Computed values

At the EAM (force field) level, Ti5Pd (P4/mmm, #123) (+0.8% uniaxial strain along [001]) shows a volume of 17.5 Å³ per atom.
At the vdW-DF-C09 level, Sc2Ni4AlSi3 (P-4m2, #115) (+1.12% shear strain between [110] and [001]) shows a density of states within about 0.2 eV of the Fermi level of 0.577 states/eV per atom.
At the DFT-r2SCAN level, BaPdZn3 (Pm-3m, #221) (at 6 GPa) shows a volume of 21.6 Å³ per atom.
According to GW (G0W0 from PBE), Mo2SSe3 (P3m1, #156) (-3% biaxial strain in the (0001) plane) has a calculated band gap of 1.32 eV.
According to DFT-r2SCAN, La4ZnCd2HgSi4 (C2, #5) has a density of states within about 0.4 eV of the Fermi level of 0.545 states/eV per atom.
According to MACE-MPA-0+D3(BJ) (machine-learned potential), diarsenic trisulfide (P-1, #2) (+1% biaxial strain in the (001) plane) has a volume of 24.5 Å³ per atom. As measured, unstrained As2S3 (P-1) has a volume of 24.42 Å³/atom (diffraction).
At the AM05 level, Ba2Au6Tl5In (Pm) shows a density of states within about 0.4 eV of the Fermi level of 0.392 states/eV per atom.
At the DFT-PBEsol level, TiPtSi (P-62m, #189) shows a bulk modulus of 205 GPa.
At the TM level, ScTiN2 (P4/mmm, #123) shows a calculated band gap of 0.00 eV.
According to r²SCAN+D3(BJ), Bi2Sb4SeTe8 (P3m1, #156) (+2.25% shear strain between [1-100] and [11-20]) has an energy relative to the unstrained cell of 1.414 meV/atom and a shear stress of 0.617 GPa.
At the optB88-vdW level, TiHfZrTaSe8 (Cm, #8) (at 1 GPa) shows a density of states within about 0.4 eV of the Fermi level of 0.376 states/eV per atom.
At the DFT-HSE06 level, Sn4Ge4SeSTe6 (Pm) (-1% biaxial strain in the (001) plane) shows a lattice constant a of 7.270 Å, a lattice constant b of 4.200 Å, a lattice constant c of 15.04 Å, a density of 6.014 g/cm³, a mean distance to the nearest neighbour of 2.838 Å and a shortest distance from Sn to its first shell of neighbours of 2.693 Å.
At the DFT-PBEsol level, ErTi2Ga4 (I4/mmm, #139) (+1.5% biaxial strain in the (001) plane) (remark: doubtful: the cell may not be fully relaxed) shows a mean in-plane stress, positive in tension of 2.787 GPa.
At the BLYP level, Hf3Rh5 (Pbam, #55) shows a volume of 17.2 Å³ per atom. Experiment gives Hf3Rh5 (Pbam) a volume of 15.90 Å³/atom (diffraction).
According to DFT-HSE06, CsLaCdTe3 (Cmcm, #63) (-0.75% uniaxial strain along [100]) has a longest distance from Cd to its first shell of neighbours of 2.905 Å and a mean transverse strain of 0.165 %.
According to r²SCAN+D3(BJ), HfZrPdS6 (P1, #1) (-2% biaxial strain in the (010) plane) has a mean electron effective mass of 0.60 electron masses.